{"formula": "Cs2NaTlW2O8", "sg": "P-3m1", "xc": "HSE06 hybrid DFT", "theoretical E_g [eV]": 6.03}
{"formula": "RbGeClF₂", "sg": "P2₁/m, No. 11", "xc": "r2SCAN+rVV10", "theoretical E_g [eV]": 3.85}
{"formula": "Ba₄Lu₂Ti₂O₁₁", "sg": "R32, No. 155", "xc": "HSE06 hybrid DFT", "theoretical E_g [eV]": 5.65}
{"formula": "LiGeBO₄", "sg": "I4̄, No. 82", "xc": "r2SCAN meta-GGA", "theoretical E_g [eV]": 5.44}
{"formula": "Cs2NaHoI6", "sg": "I4/m", "xc": "r2SCAN+rVV10", "remark": "4f levels left out", "theoretical E_g [eV]": 3.84}
{"formula": "MoReOsAl", "sg": "F4̄3m, No. 216", "xc": "r2SCAN meta-GGA", "theoretical E_g [eV]": 0.00}
{"formula": "PbCdOCl₂", "sg": "C2/m, No. 12", "xc": "HSE06 hybrid DFT", "theoretical E_g [eV]": 3.83}
{"formula": "MgCoRuSb", "sg": "F4̄3m, No. 216", "xc": "r2SCAN meta-GGA", "theoretical E_g [eV]": 0.00}
{"formula": "Ge₂H₃I₃", "sg": "P1, No. 1", "xc": "HSE06 hybrid DFT", "theoretical E_g [eV]": 2.60}
{"formula": "SrCN2", "sg": "I4/mcm", "xc": "HSE06 hybrid DFT", "theoretical E_g [eV]": 4.27}
{"formula": "orthorhombic perovskite SrHfO₃", "sg": "Pnma, No. 62", "xc": "HSE06 hybrid DFT", "theoretical E_g [eV]": 5.87, "experiment": "SrHfO3 (Pnma): band gap 6.1 eV (film, spectroscopic ellipsometry)"}
{"formula": "AgBiOS", "sg": "P4/nmm, No. 129", "xc": "HSE06 hybrid DFT", "theoretical E_g [eV]": 1.37, "experiment": "band gap 1.5 eV (tetragonal ZrSiCuAs type, powder, diffuse reflectance UV-Vis)"}
{"formula": "Si₃O₄F₄", "sg": "P2₁2₁2₁, No. 19", "xc": "DD-r2SCANH", "theoretical E_g [eV]": 11.96}
{"formula": "La₃TaO₄N₂", "sg": "Pc, No. 7", "xc": "r2SCAN meta-GGA", "theoretical E_g [eV]": 3.41}
{"formula": "RuOF₂", "sg": "C2/c, No. 15", "xc": "r2SCAN meta-GGA", "theoretical E_g [eV]": 0.70}
{"formula": "LiVSiO₄", "sg": "Cmcm, No. 63", "xc": "r2SCAN+U", "theoretical E_g [eV]": 1.69}